crystal; symmetry; case; functional; remark; result; measured
Mg6Pd2AlGa; Pmm2; +1% uniaxial strain along [010]; DFT-PBEsol; doubtful; strain energy Es 0.438 meV per atom; -
Br; No. 14; -; SevenNet-l3i5+D3(BJ) (machine-learned potential); doubtful: it relaxed to a cell whose proportions differ from the given one's by over 8%; compression modulus 16 GPa; Br2 (solid, Cmce): bulk modulus 13.3 GPa (pressure derivative assumed 5.2, diamond-anvil XRD)
Ag2Cu4Al; R3m; -; PET-OMat-S (machine-learned potential); -; "polycrystalline shear modulus in the Voigt-Reuss-Hill approximation 31.52 GPa; aggregate Young's modulus Y (VRH) 86.56 GPa; C11 163.6 GPa; C12 96.00 GPa; C13 79.79 GPa; C33 184.0 GPa"; -
orthorhombic-I ZrO2; Pbca; +1.6% biaxial strain in the (001) plane; GW (G0W0@HSE06); -; calculated min. direct gap 5.745 eV; unstrained ZrO2 (monoclinic, P21/c): smallest direct gap 5.3 eV (electron energy loss spectroscopy)
Sc₂MnZn; No. 65; spins parallel; PBEsol+SOC; -; "average DOS within approximately ±0.4 eV of the Fermi level 1.103 states/eV per atom; maximum local spin moment 1.934 μ_B; maximum absolute local orbital moment 0.025 μ_B"; -
Ga4P3N; Pm-3m; -; GFN1-xTB (tight binding); -; "polycrystalline longitudinal elastic wave velocity vl 5.447 km s⁻¹; polycrystalline shear wave velocity 2.956 km s⁻¹; elastic Debye temperature θD 382.3 K"; -
AsF₃; No. 40; -; HLE17; -; calculated min. direct gap 6.544 eV; -
Nb₈Ta₃AlMo₄; No. 221; -; DFT-PBEsol; doubtful: two programs disagree under PBEsol; "index of refraction n for 589 nm light 3.142; optical extinction coefficient at a wavelength of 589 nm 3.935"; -
BaVCoP₂; No. 119; at 3 GPa; DFT-PBEsol; -; net magnetic moment μ 0.08 μB per atom; -
cubic TiS₂; No. 227; +2% biaxial strain in the (110) plane, other dimensions held; r2SCAN-L; -; calculated band gap 0.00 eV; unstrained TiS2 (C6, P-3m1): optical gap 0.7 eV (298 K, Ti1+xS2, x near 0)
WCuAl; No. 74; -; v2-sregTM; -; calculated band gap 0.00 eV; -
Zr3Pd2Ni2Bi2Sb2; Pm; -; PET-OMat-S (machine-learned potential); -; atomic volume 21.2 Å³ per atom; -
WFeB2; Pnma; +2% uniaxial strain along [001]; DFT-r2SCAN; -; atomic volume 9.2 Å³ per atom; -
Ca2GdIn9; I4/mmm; -; DFT-PBEsol; -; "ρ 7.170 g/cm3; mean nearest-neighbour distance 3.253 Å; lattice constant a 6.538 Å; cell parameter along the c axis 27.54 Å; Gd-site bond length averaged over the 12 nearest neighbours 3.258 Å"; -
LaCuV₂O₇Cl; No. 123; -; SevenNet-l3i5 (machine-learned potential); without LO-TO splitting; highest Γ-point phonon frequency 940 cm-1; -
MgZn₅Se₂Te₄; No. 156; +1.2% biaxial strain in the (0001) plane; DFT-PBEsol; -; atomic volume 27.2 Å³ per atom; -